Calculated properties

Pb3Se2Te (space group P-3m1, #164) by PW91 -> lowest Γ-point phonon frequency excluding acoustic modes (imaginary reported as negative) 35.66 cm⁻¹
Heusler Co2FeSi by DFT-PBE -> lowest Γ-point phonon frequency excluding acoustic modes (imaginary reported as negative) 232.7 cm⁻¹
Ag2HgSiTe4 (space group I-42m, #121) by DFT-PBEsol -> lowest Γ-point phonon frequency excluding acoustic modes (imaginary reported as negative) 23.21 cm⁻¹
C (space group Fd-3m, #227), (110) biaxial strain, ε_∥ = +3%, ε_⊥ = 0 by PET-OMat-S+D3(BJ) (machine-learned potential) -> lowest Γ-point phonon frequency excluding acoustic modes (imaginary reported as negative) 1160 cm⁻¹
Ba3Mg2Ta3Sb10 (space group Amm2, #38) by PET-MAD-S 1.6 (machine-learned potential) -> lowest Γ-point phonon frequency excluding acoustic modes (imaginary reported as negative) -70.54 cm⁻¹
cubic perovskite KMgF3 (space group Pm-3m) by PBEsol+D3(BJ) -> lowest Γ-point phonon frequency excluding acoustic modes (imaginary reported as negative) 154.2 cm⁻¹, ε_∞ (isotropic average) 2.129, polarization-averaged long-wavelength refractive index 1.459, Δn (n_e − n_o) 0.000 [experimental value: electronic permittivity = 1.85 (single crystal, infrared reflectivity at room temperature), refractive index = 1.392 (at 589 nm)]
GaNbC2 (space group P63mc, #186) by MACE-MPA-0 (machine-learned potential) (remark: doubtful: it relaxed to a cell whose proportions differ from the given one's by over 8%) -> lowest Γ-point phonon frequency excluding acoustic modes (imaginary reported as negative) 77.80 cm⁻¹
Ga2AlPAs2 (space group C2, #5) by GFN1-xTB (tight binding) -> lowest Γ-point phonon frequency excluding acoustic modes (imaginary reported as negative) 64.61 cm⁻¹
ordered HgS0.5Te0.375Se0.125 (space group P3m1, #156) by PET-OMat-S (machine-learned potential) -> lowest Γ-point phonon frequency excluding acoustic modes (imaginary reported as negative) 10.30 cm⁻¹
K5CuSe3 (space group P-62m, #189) by SevenNet-l3i5 (machine-learned potential) -> lowest Γ-point phonon frequency excluding acoustic modes (imaginary reported as negative) 38.06 cm⁻¹
Pt3Fe (space group Pm-3m), on the lattice of Co3Fe by EAM (force field) -> lowest Γ-point phonon frequency excluding acoustic modes (imaginary reported as negative) 129.2 cm⁻¹
ordered Mg0.5Cd0.5S (space group R3m, #160) by DFT-r2SCAN -> lowest Γ-point phonon frequency excluding acoustic modes (imaginary reported as negative) 65.19 cm⁻¹
AlCl3, two-dimensional (2D) nanosheet, +3% equibiaxial in-plane strain by DFT-PBEsol -> lowest Γ-point phonon frequency excluding acoustic modes (imaginary reported as negative) 102.7 cm⁻¹
PbSiGe2 (space group Cm, #8) by PET-OMat-S (machine-learned potential) -> lowest Γ-point phonon frequency excluding acoustic modes (imaginary reported as negative) 33.62 cm⁻¹
ordered Zn0.5Cd0.5CO3 (space group R-3, #148) by DFT-PBEsol -> lowest Γ-point phonon frequency excluding acoustic modes (imaginary reported as negative) 119.4 cm⁻¹, ε_∞ (isotropic average) 3.448, polarization-averaged long-wavelength refractive index 1.857, Δn (n_e − n_o) -0.255
ZrRh3 (space group Pm-3m, #221), using the VRh3 cell parameters by SevenNet-0 (machine-learned potential) -> lowest Γ-point phonon frequency excluding acoustic modes (imaginary reported as negative) 135.4 cm⁻¹